First-principles data

PrRuSi in P4/nmm; r2SCAN (remark: 4f moments left out); density of states within about 0.2 eV of the Fermi energy 0.702 states/eV per atom; maximum local spin moment 0.000 Bohr magnetons; vs expt.: ordered moment = 2.67 μB (for Pr, by neutron diffraction)
KLaAs in Imm2, 6 GPa; WC; density of states within about 0.2 eV of the Fermi energy 0.578 states/eV per atom
ScIrCoSi in F-43m; PBEsol+SOC; density of states within about 0.2 eV of the Fermi energy 0.328 states/eV per atom; maximum local spin moment 0.930 Bohr magnetons; magnitude of the largest atomic orbital magnetic moment 0.016 Bohr magnetons
TiCr₂ in Fd-3m, 4 GPa; r2SCAN+rVV10; density of states within about 0.2 eV of the Fermi energy 0.492 states/eV per atom
Ca₂In in P-62m; HSE12 (remark: doubtful); density of states within about 0.2 eV of the Fermi energy 0.305 states/eV per atom
SrLaRu₂Ge₂ in P4mm, strained +6.75% in shear between [100] and [001]; PBEsol; density of states within about 0.2 eV of the Fermi energy 0.744 states/eV per atom; energy difference ΔE with respect to the unstrained lattice 7.490 meV per atom; shear stress 1.571 GPa
Ca₂Co₃NiSi₄ in C222, keeping the Yb₂Co₃NiSi₄ lattice; BEEF-vdW; density of states within about 0.2 eV of the Fermi energy 0.516 states/eV per atom
PdZnIn₄ in P4/mmm; HSE12; density of states within about 0.2 eV of the Fermi energy 0.272 states/eV per atom
Rh₃ReAs₄ in Pm, ε_biax = -2% in the (001) plane; MS-B86bl; density of states within about 0.2 eV of the Fermi energy 0.470 states/eV per atom
Ni₃AuO in Pm-3m; SOGGA; density of states within about 0.2 eV of the Fermi energy 1.111 states/eV per atom; VRH shear modulus G 58.23 GPa; isotropic Young's modulus in the Voigt–Reuss–Hill (VRH) scheme 160.4 GPa; elastic tensor component C11 321.1 GPa; elastic tensor component C12 165.5 GPa; elastic tensor component C44 47.91 GPa
Ti₃SiC₄ in P-6m2; HSE06; density of states within about 0.2 eV of the Fermi energy 0.094 states/eV per atom
rhenium triboride (ReB₃) in R-3m, ε_biax = -3% in the (0001) plane; SCAN; density of states within about 0.2 eV of the Fermi energy 0.241 states/eV per atom
Cs₂La₂Bi₂S in I4/mmm, keeping the Cs₂Lu₂Bi₂S lattice; HSE06; density of states within about 0.2 eV of the Fermi energy 0.260 states/eV per atom
AgCu₃Zn₄ in P4/mmm, -0.75% uniaxial strain parallel to [001]; r2SCAN; density of states within about 0.2 eV of the Fermi energy 0.231 states/eV per atom
Sn2Si4GeC in Pm, +3.38% shear strain between [001] and [010]; mBEEF; density of states within about 0.2 eV of the Fermi energy 0.070 states/eV per atom
AsP3 in R3m, -2.25% biaxial strain in the (0001) plane, other dimensions held; LDA; density of states within about 0.2 eV of the Fermi energy 0.241 states/eV per atom; Fermi-surface average of vF 6.323 10⁵ m/s